Simulation summary

| Compound | Space group | System | Functional | Remark | Top optical phonon [cm-1] | measured |
|---|---|---|---|---|---|---|
| MnBeGeSiAs4 | I-4, tetragonal | - | SevenNet-0 (machine-learned potential) | without LO-TO splitting | 420 | - |
| WPt2 | Immm | +1% biaxial strain in the (001) plane | DFT-PBEsol | without LO-TO splitting | 191 | - |
| Ta4CN | P-3m1, trigonal | - | hybrid DFT (HSE06) | without LO-TO splitting | 676 | - |
| TiNb2Mo | Fm-3m, cubic | - | DFT (r2SCAN) | without LO-TO splitting | 235 | - |
| TiPt4Al | Cmmm, orthorhombic | at the lattice parameters of TiCu4Al | MACE-MPA-0 (machine-learned potential) | without LO-TO splitting | 387 | - |
| TaNi2Al | P4/mmm, tetragonal | - | PET-OMat-S (machine-learned potential) | without LO-TO splitting | 312 | - |
| RbSbTe2 | R3m | - | PET-OMat-S (machine-learned potential) | without LO-TO splitting | 147 | - |
| wurtzite InP | P6_3mc, hexagonal | under uniaxial strain of +1.5% in the [1-100] direction | DFT-PBEsol | without LO-TO splitting | 324 | unstrained InP (zinc blende (B3), F-43m): highest zone-centre phonon 306.9 cm⁻¹ (confocal micro-Raman) |
| 4H-SiC | P63mc | at 10 GPa | DFT-PBEsol | without LO-TO splitting | 947 | SiC (3C (zinc blende), F-43m) at ambient pressure: highest zone-centre phonon 797.5 cm⁻¹ (292 K, FTIR reflectance) |
| Al5N2As3 | Imm2 | - | DFT-PBEsol | without LO-TO splitting | 682 | - |
| Li3SbSe4 | I-42m, tetragonal | at the lattice parameters of Li3SbS4 | DFT (r2SCAN) | without LO-TO splitting | 457 | - |
| CdSn2As2 | R-3m, rhombohedral | - | hybrid DFT (HSE06) | without LO-TO splitting | 186 | - |
| YLuO3 | Pnma, orthorhombic | +1.5% equibiaxial strain in (001) | DFT (r2SCAN) | without LO-TO splitting | 645 | - |
| Ca2ZnO2ClBr | I4mm, tetragonal | at the lattice parameters of Sr2ZnO2ClBr | GAM | without LO-TO splitting | 488 | - |
| Ca2CuO3 | Immm, orthorhombic | under uniaxial strain of -3% in the [100] direction | PET-OMat-S (machine-learned potential) | without LO-TO splitting | 618 | unstrained Ca2CuO3 (Immm): highest zone-centre phonon 670 cm⁻¹ (powder, FTIR transmission) |
| W3Se2Te4 | P-6m2, hexagonal | under uniaxial strain of -1.6% in the [0001] direction | r2SCAN+rVV10 | without LO-TO splitting | 293 | - |